Simulation summary

- Zn4Fe4CrRh3O16 (C2/m): HSE06 theoretical density 6.09 g/cc, energy above the convex hull of competing phases 0 meV atom⁻¹
- tetragonal AlY₂H₂ (I4/mmm), (112) face: r2SCAN E_surf 1.30 J/m²
- rhombohedral GaLaO₃ (R3̄c): r2SCAN volume 11.8 Å^3/atom; vs experimental value: volume = 11.91 Å³/atom (diffraction)
- triclinic Cd₈Mg₃SrTe₁₂ (P1): HSEsol magnetization M 0.00 μB/atom
- tetragonal Pt₆TiSm (P4/mmm), (112) face: r2SCAN E_surf 1.78 J/m²
- Hf3O3N2 (Cmcm): r2SCAN energy of the self-trapped electron level below the conduction band edge 0.65 eV, electron self-trapping energy 0.12 eV, small electron polaron binding energy on a metal or metalloid site 0.12 eV
- hexagonal PbPdPr (P6̄2m), (101̄1) face: r2SCAN E_surf 1.01 J/m²
- rhombohedral Al₂CoFe₄ (R3̄m), (101̄7) face, slab: large: the study of adsorption in BEEF-vdW (on RPBE's structures) Bayesian error estimate σ for the adsorption energy of nitrogen (BEEF-vdW) 0.35 eV
- monoclinic ZnMg₂S₃ (Cc): the study of doping limits (r²SCAN, against HSE06's band edges) n-type doping limit (E_CBM − E_F) 0.114 eV, E_F − E_V at the p-type doping limit 0.29 eV
- 3R-InAgO₂: HSE06 calculated E_g^dir 2.52 eV; vs experimental value: smallest direct gap = 3.0 eV (3-layer polytype, powder, diffuse reflectance)
- monoclinic In₇Cu₈BiSe₈S₈ (C2): r²SCANh volume 23.2 Å^3/atom
- double perovskite UMgSr₂O₆: HSE06 volume 13.7 Å^3/atom
- AgNb4S8 (R3m): r²SCAN+rVV10 shear modulus μ 33 GPa, Young's modulus E 84 GPa
- YInSe3 (Cmc21): rev-vdW-DF2 magnetization M 0.00 μB/atom
- Sr2MgGa3 (Cm): HSE06 formation energy from the elements -0.40 eV/atom
- LaAlH6 (R-3m): HSE06 calculated E_g^dir 4.04 eV, calculated band gap with SOC 3.36 eV, theoretical density 3.72 g/cc, energy above the convex hull of competing phases -44 meV atom⁻¹